DFT results

| crystal | symmetry | case | experimental value | theory | remark | VBM depth below vacuum [eV] |
|---|---|---|---|---|---|---|
| PtS5Se5Sn4 | Cm, #8 | nanosheet, 2L | - | rev-vdW-DF2 | doubtful | 6.1 |
| GeI2 | P6_3mc, #186 | nanosheet, 4L | - | rev-vdW-DF2 | doubtful | 5.8 |
| CuS2Y | P2_12_12_1, #19 | (0 0 1) facet, 12.4 Å thick film | - | DFT-LDA | - | 5.7 |
| BaLi2SiTe4 | I-42m, #121 | (1 0 0) facet, 3.7 Å thick film | - | SOGGA | - | 5.2 |
| ordered PtS0.75Se1.25 | - | nanosheet | - | rev-vdW-DF2 | doubtful | 5.7 |
| KNa2O4V | I-42m, #121 | (1 0 0) facet, 8.6 Å thick film | - | vdW-DF-cx | - | 5.9 |
| CsK2Sb | Fm-3m | (110) surface, 12.1 Å film | CsK2Sb (Fm-3m): ionisation energy = 1.93 eV (film, photoemission spectral response) | DFT-LDA | - | 2.8 |
| ordered In0.6Ga0.4P0.6Sb0.4 | Cm, #8 | (0 1 0) facet, 6.3 Å thick film | - | hybrid DFT (HSE06) | - | 5.4 |
| BiFO3S | P2_1/m, #11 | (0 1 0) facet, 10.6 Å thick film | - | DFT-LDA | - | 6.3 |
| Pb2Sn2SeTe3 | C2/m | (100) surface, 21.8 Å film | - | DFT (PBEsol) | - | 4.7 |
| Br6Ca2Pb | - | substitutional Se on the Br site (next to 1 Ca and 2 Pb) in a sheet, 1 out of 18 | - | HSEsol | - | 7.1 |
| Ga4NP2Sb | P3m1, #156 | (11-20) facet, 5.7 Å thick film | - | BLYP | - | 4.7 |
| In4NP3 | P3m1, #156 | (11-20) facet, 10.0 Å thick film | - | hybrid DFT (HSE06) | - | 5.6 |
| O2Sr | Immm, #71 | (1 1 0) facet, 9.1 Å thick film | - | DFT (r2SCAN) | - | 4.1 |
| As2O6Sr | P6_3/mcm, #193 | (10-11) facet, 3.9 Å thick film | - | r2SCAN+D3(BJ) | - | 8.1 |
| AsClSe | P6_3mc, #186 | nanosheet, 2L | - | HSE06+D3(BJ) | doubtful | 7.3 |
| Br2S2Zr | P-1, #2 | nanosheet, 1-layer | - | rVV10 | - | 6.3 |
| ZrS2 | - | Se substituting for S in a sheet, 5.56% Se | - | optB86b-vdW | - | 6.5 |
| H6OsSr2 | Fm-3m, #225 | (1 1 0) facet, 5.3 Å thick film | - | AM05 | - | 3.3 |
| Cs2F6RbSc | - | slab model of the (110) surface, ca. 13 Å thick, in the ordered crystal's own setting | - | DFT-LDA | - | 7.3 |
| Br3KSn | Cmcm, #63 | (1 0 0) facet, 8.6 Å thick film | - | DFT (PBEsol) | - | 5.0 |
| ordered Cd0.6Hg0.4Se0.2Te0.8 | Imm2, #44 | (1 0 0) facet, 9.1 Å thick film | - | DFT (PBEsol) | - | 5.1 |
| AgBS2 | - | slab model of the (001) surface, thickness ≈ 9 Å, indices referred to the ordered cell, O substituted for the outermost S | - | DFT (r2SCAN) | - | 6.4 |
| ordered Cd0.6Zn0.4S0.6Te0.4 | Cm, #8 | (0 1 0) facet, 4.2 Å thick film | - | DFT (r2SCAN) | - | 6.0 |
| YScO4 | Cm | (010) surface, 8.9 Å film | - | DFT (PBEsol) | - | 4.2 |
| B2O6U | - | substitutional Zn on the B site in a sheet, 1 out of 6 | - | DFT (PBEsol) | doubtful | 7.7 |
| Ca4GeS5 | I4 | (100) surface, 17.7 Å film | - | DFT (PBEsol) | - | 4.3 |
| BaF12V2 | P1, #1 | nanosheet, 1-layer | - | rVV10 | - | 10.0 |
| CaGeMg | Pnma, #62 | (0 0 1) facet, 12.4 Å thick film | - | hybrid DFT (HSE06) | - | 2.7 |
| hexagonal H3O3Y | - | (0001) facet, 8.7 Å thick film | - | N12-SX | - | 6.3 |
| ordered In0.8Al0.2Sb | I-4m2, #119 | (1 0 0) facet, 4.6 Å thick film | - | BEEF-vdW | - | 5.0 |
| ordered In0.8Ga0.2P0.2Sb0.8 | Cm, #8 | (0 1 0) facet, 8.9 Å thick film | - | r2SCAN+D3(BJ) | - | 4.9 |